{"formula": "WBa₃O₆", "sg": "No. 225", "xc": "PBE", "atomic volume [Å³/atom]": 18}
{"formula": "PdMn", "sg": "No. 12", "case": "at a pressure of 6 GPa", "xc": "PET-OMat-S (machine-learned potential)", "remark": "doubtful: it relaxed to a cell whose proportions differ from the given one's by over 8%", "atomic volume [Å³/atom]": 14, "experiment": "PdMn (P4/mmm) at ambient pressure: volume = 14.84 Å³/atom (diffraction)"}
{"formula": "AlAuI₄", "sg": "No. 166", "xc": "PBE+D3(BJ)", "atomic volume [Å³/atom]": 31}
{"formula": "Mg5ZnS6", "sg": "P4/mmm", "xc": "PBEsol", "atomic volume [Å³/atom]": 17}
{"formula": "Ir₂Co₃Si₁₀", "sg": "No. 166", "xc": "PBEsol", "atomic volume [Å³/atom]": 14}
{"formula": "Mg₅S₄Se", "sg": "No. 119", "xc": "PBEsol+D3(BJ)", "atomic volume [Å³/atom]": 23}
{"formula": "MoC", "sg": "No. 216", "xc": "SevenNet-0 (machine-learned potential)", "atomic volume [Å³/atom]": 13}
{"formula": "Sn₄S₅Se₃", "sg": "No. 156", "case": "(0001) biaxial strain, ε = +1%", "xc": "LDA", "atomic volume [Å³/atom]": 23}
{"formula": "ZnPbSeTe", "sg": "No. 69", "case": "at a pressure of 4 GPa", "xc": "PET-OMat-S (machine-learned potential)", "remark": "doubtful: it relaxed to a cell whose proportions differ from the given one's by over 8%", "atomic volume [Å³/atom]": 25}
{"formula": "SnSi₁₁", "sg": "No. 115", "case": "(001) biaxial strain, ε = +2%", "xc": "r²SCAN", "atomic volume [Å³/atom]": 22}
{"formula": "PbFe₄Ti₂C", "sg": "No. 166", "xc": "PBEsol", "atomic volume [Å³/atom]": 12}
{"formula": "Zr₃HfS₈", "sg": "No. 166", "xc": "PBE", "atomic volume [Å³/atom]": 19}